Computed values

## orthorhombic Ag<sub>2</sub>PdO<sub>2</sub> (Immm)
BEEF-vdW results
atomic volume: 14.7 Å3/atom
measured: volume 13.56 Å³/atom (diffraction)

## tetragonal ordered Ba<sub>0.9</sub>Sr<sub>0.1</sub>TiO<sub>3</sub> (P4)
DFT-PBEsol results
atomic volume: 12.6 Å3/atom

## triclinic CuWO4 (P-1)
vdW-DF-cx results
atomic volume: 11.1 Å3/atom
measured: volume 11.10 Å³/atom (diffraction)

## RuO2 (P42/mnm)
B3LYP results
atomic volume: 10.8 Å3/atom
measured: volume 10.45 Å³/atom (diffraction)

## 1T-tin diselenide (P-3m1)
vdW-DF2 results
atomic volume: 29.8 Å3/atom
measured: volume 25.64 Å³/atom (diffraction)

## antifluorite potassium selenide
optB86b-vdW results
atomic volume: 37.1 Å3/atom
measured: volume 37.69 Å³/atom (diffraction)

## cubic Yb (ytterbium) (Fm-3m)
HSEsol results
atomic volume: 40.3 Å3/atom
measured: Yb (P63/mmc): volume 41.63 Å³/atom (diffraction)

## monoclinic RbBiGeS<sub>4</sub> (P2<sub>1</sub>/c)
hybrid DFT (HSE06) results
atomic volume: 29.1 Å3/atom
measured: volume 27.41 Å³/atom (153 K, diffraction)

## YGa2 (P6/mmm)
LAK results
atomic volume: 21.6 Å3/atom
measured: volume 21.10 Å³/atom (diffraction)

## LaCuOS (P4/nmm)
r2SCAN+D3 results
atomic volume: 16.6 Å3/atom
measured: volume 17.00 Å³/atom (diffraction)

## Ni2VGa (Fm-3m)
PBE0 results
atomic volume: 11.8 Å3/atom
measured: volume 12.23 Å³/atom (diffraction)

## tetragonal Na<sub>2</sub>MnGe<sub>2</sub>Se<sub>6</sub> (I4/mcm)
vdW-DF2 results
atomic volume: 29.3 Å3/atom
measured: volume 26.19 Å³/atom (153 K, diffraction)

## wurtzite AlN (P63mc)
DFT-PBEsol results
atomic volume: 10.5 Å3/atom
measured: volume 10.43 Å³/atom (diffraction)

## C15 LaPt<sub>2</sub> (Fd-3m)
LAK results
atomic volume: 20.9 Å3/atom
measured: volume 19.58 Å³/atom (diffraction)

## fcc copper
revPBE results
atomic volume: 12.3 Å3/atom
measured: volume 11.49 Å³/atom (180 K, diffraction)

## Ba3NiTa2O9 (P-3m1)
DFT (r2SCAN) results
atomic volume: 13.6 Å3/atom
measured: volume 13.53 Å³/atom (diffraction)

## 3R-zirconium dichloride
DFT-PBEsol results
atomic volume: 22.4 Å3/atom
measured: volume 21.33 Å³/atom (diffraction)

## trigonal CaMg<sub>2</sub>Bi<sub>2</sub> (P-3m1)
r2SCAN-L results
atomic volume: 29.9 Å3/atom
measured: volume 29.76 Å³/atom (diffraction)

## Na2Ta4O11 (R-3c)
revPBE results
atomic volume: 12.5 Å3/atom
measured: volume 11.92 Å³/atom (293 K, diffraction)

## marcasite-type iron diselenide
OFR2 results
atomic volume: 16.2 Å3/atom
measured: volume 16.48 Å³/atom (50 K, diffraction)

## brucite Mg(OH)2 (P-3m1)
RPBE results
remark: it relaxed far from the starting structure
atomic volume: 10.8 Å3/atom
measured: volume 8.15 Å³/atom (diffraction)

## heazlewoodite (nickel subsulfide)
PBE+D3 results
remark: D3 may have made this false
atomic volume: 13.0 Å3/atom
measured: volume 13.50 Å³/atom (diffraction)

## δ-cesium lead iodide (Pnma)
BEEF-vdW results
atomic volume: 50.2 Å3/atom
measured: volume 44.51 Å³/atom (295 K, diffraction)

## ScCu2 (I4/mmm)
DFT-PBE results
atomic volume: 15.3 Å3/atom